crystal; symmetry; system; lab value; method; remark; result
monoclinic ZrTiGeSi3; No. 5; -2% biaxial strain in the (001) plane; -; LDA; -; "lattice constant a 4.841 Å; lattice constant b 8.270 Å; lattice constant c 5.006 Å; density 5.594 g/cm³; mean distance to the nearest neighbour 2.586 Å; shortest distance from Si to its first shell of neighbours 2.568 Å"
trigonal lithium gallium sulfide (LiGaS2); No. 164; +3% biaxial strain in the (0001) plane, other dimensions held; unstrained LiGaS2 (Pna21): band gap = 3.93 eV (300 K, optical absorption); GW (G0W0@PBE); -; computed smallest direct gap 3.028 eV
tetragonal potassium bismuth oxide (KBiO2); No. 99; -; -; PBE+D3(BJ); doubtful; lattice constant c 3.872 Å
Zn2ScAl3O8; R-3m; -0.8% biaxial strain in the (0001) plane; -; WC; -; "energy relative to the unstrained cell 1.528 meV/atom; mean in-plane stress, positive in tension -3.077 GPa"
trigonal Al8P2N3Sb3; No. 156; -; -; PBE; -; computed band gap 0.00 eV
monoclinic ordered W0.25Mo0.75S2; No. 8; -1% uniaxial strain along [010]; -; PBE+D3(BJ); -; "lattice constant a 12.16 Å; lattice constant b 3.122 Å; lattice constant c 10.95 Å; density 5.886 g/cm³; mean distance to the nearest neighbour 2.396 Å; shortest distance from W to its first shell of neighbours 2.399 Å"
tetragonal ordered Sn0.125Ge0.125Si0.75; No. 111; -; -; GFN1-xTB (tight binding); without LO-TO splitting; highest zone-center phonon frequency 444 cm-1
cubic SrMoO3; No. 221; -; -; PET-OMAD-S (machine-learned potential); -; volume 12.4 Å³/atom
tetragonal strontium hafnium zirconium oxide (Sr2HfZrO6); No. 127; -; -; PBEsol; doubtful; hole mass (harmonic mean over directions) 0.827 m_e
rhombohedral ordered ZnS0.5Se0.5; No. 160; +2.25% uniaxial strain along [1-100]; -; Stillinger-Weber (force field); -; volume 21.6 Å³/atom
tetragonal Fe6Co6PtNi intermetallic; No. 99; -; -; PBE; -; net magnetic moment 2.01 μB/atom
monoclinic TiSiN2O; No. 9; -0.5% uniaxial strain along [001]; -; SevenNet-0 (machine-learned potential); -; volume 14.5 Å³/atom